DFT (r2SCAN) gives Al2Ni (P-3m1) (ε_biax = +1% in the (0001) plane) a lowest optical phonon at the zone centre (negative if imaginary) of 175.2 cm⁻¹.
DFT (PBEsol) predicts that VO2 (I41/amd) has a formation energy of -2.42 eV per atom. Measurements on VO2 (monoclinic, P21/c) find a formation enthalpy of -718 kJ/mol (298 K).
vdW-DF gives YNbO4 (P-4m2) (at 5 GPa) (remark: doubtful) an electron effective mass of 0.64 electron masses.
DFT (PBEsol) gives GaMnNi2 (I4/mmm) (-3% axial strain in the [100] direction) a magnetic moment of 1.00 μB per atom. As measured, unstrained GaMnNi2 (Fm-3m) has a saturation moment per atom of 1.05 μB.
DFT (r2SCAN) predicts that AgLi2P (P63/mmc) has a density of states within about 0.2 eV of the Fermi level of 0.056 states/eV per atom.
DFT (PBEsol) predicts that NiPtGe2 (Pmc21) (+1.2% axial strain in the [010] direction) has a volume of 14.7 Å³ per atom.
PW91 predicts that Ga3W2 (P4/m) has a density of states within about 0.2 eV of the Fermi level of 0.476 states/eV per atom.
PET-MAD-S 1.6 (machine-learned potential) gives GeScInSe4 (I-4m2) (ε_biax = +3% in the (001) plane) an energy relative to the unstrained cell of 17.57 meV/atom and a mean in-plane stress, positive in tension of 3.597 GPa.
EAM (force field) gives CuNi2Co (C2/m) (ε_biax = +1% in the (001) plane) an energy relative to the unstrained cell of 1.669 meV/atom and a mean in-plane stress, positive in tension of 2.337 GPa.
DFT (PBEsol) gives WCa3O6 (R-3) (at 4 GPa) a volume of 13.3 Å³ per atom. Experiment gives WCa3O6 (P21/c) at ambient pressure a volume of 12.91 Å³/atom (diffraction).
PBE+D3(BJ) predicts that ReMo2PtS8 (P3m1) has a formation energy of -0.55 eV per atom.
HSE06@PBE gives ordered ZnSe0.5Te0.5 (R3m) a calculated band gap of 1.26 eV. Measurements on ZnSe0.5Te0.5 (alloy, F-43m) find a band gap of 2.12 eV.
DFT (PBEsol) predicts that Ag (Fm-3m) has a mean Fermi velocity of 14.15 10⁵ m/s, a shear modulus (Hill average) of 35.71 GPa, a Young's modulus (Hill average) of 97.43 GPa, an elastic constant C11 of 144.8 GPa, an elastic constant C12 of 106.8 GPa and an elastic constant C44 of 54.44 GPa. Experimentally, it has a shear modulus of 30.3 GPa (293 K, isotropic aggregate), a Young's modulus of 75 GPa (fcc), a C11 of 124 GPa (A1, single crystal, 298 K, adiabatic), a C12 of 91.8 GPa and a C44 of 45.4 GPa (cubic, 298 K).
DFT (PBEsol) predicts that Al2Ru (I4/mmm) (at 15 GPa) has a volume of 12.8 Å³ per atom.
DFT (r2SCAN) gives a sheet of SnSSe (remark: doubtful) an ionization energy of 6.60 eV.
PET-MAD-S 1.6 (machine-learned potential) predicts that Zr4HfCN4 (Imm2) has a formation energy of -1.82 eV per atom.
HSE06@PBE gives NbTaO5 (P2/m) (ε_biax = -1.2% in the (001) plane) a calculated band gap of 4.70 eV.
PBE+D3(BJ) gives ReWS3Te (P3m1) a formation energy of -0.52 eV per atom.
PBE+D3(BJ) gives LiH2N (P42/ncm) a static dielectric constant of 6.4.
DFT (PBE) predicts that PbAg2O2 (C2/c) has a shortest distance from Pb to its first shell of neighbours of 2.277 Å and a longest distance from Pb to its first shell of neighbours of 2.486 Å.
PBEsol0 predicts that SnAgNaBaSe4 (C2) has a calculated smallest direct gap of 2.560 eV.
DFT (PBEsol) gives Hg3SeTe2 (Imm2) a density of 7.938 g/cm³, a mean distance to the nearest neighbour of 2.718 Å, a lattice constant a of 4.526 Å, a lattice constant b of 13.57 Å, a lattice constant c of 6.376 Å and a mean distance from the Hg site to its 4 nearest neighbours of 2.769 Å.
TPSS gives K2TaNbO6 (Fm-3m) a calculated smallest direct gap of 1.810 eV.
DFT (PBE) predicts that an isolated sheet of GaS has a mean in-plane Young's modulus of the sheet of 76.49 N/m.
HSE06@PBE predicts that SnLi3C2 (Imm2) has a calculated band gap of 0.80 eV.
DFT (PBE) predicts that AlBiO3 (R32) has a density of 7.517 g/cm³, a mean distance to the nearest neighbour of 2.038 Å, a lattice constant a of 5.530 Å, a lattice constant c of 14.21 Å and a mean distance from the Bi site to its 6 nearest neighbours of 2.423 Å. In the lab, AlBiO3 (perovskite, R3c) shows a density of 8.201 g/cm³ (from unit-cell volume).
DFT (PBE) gives Ti2YLaO6 (Fm-3m) (remark: doubtful: it includes the strain energy of another functional's geometry) a formation energy of -3.04 eV per atom.
PET-MAD-S 1.6 (machine-learned potential) gives Mo2W2TaC5 (P-6m2) (P-6m2 chemical order, 13% hetero-pairs) a shear modulus (Hill average) of 199.6 GPa, a Young's modulus (Hill average) of 487.8 GPa, a highest zone-centre vibration of the computed cell of 787.4 cm⁻¹ and an energy relative to the P3m1 order with 20% unlike pairs of -0.800 meV/atom.
DFT (PBEsol) gives VTa3S10 (Pm) an electron effective mass of 1.57 electron masses.
DFT (PBEsol) predicts that AlGa5N6 (P3m1) has a formation energy of -0.73 eV per atom.
DFT (r2SCAN) gives Al2Zn (I4/mmm) (at 4 GPa) a volume of 14.9 Å³ per atom.
MACE-MPA-0+D3(BJ) (machine-learned potential) predicts that trigonal Te (+2.4% axial strain in the [1-100] direction) (remark: doubtful: it relaxed to a cell whose proportions differ from the given one's by over 8%) has a volume of 30.9 Å³ per atom. Experimentally, unstrained Te (P3121) has a volume of 33.94 Å³/atom (diffraction).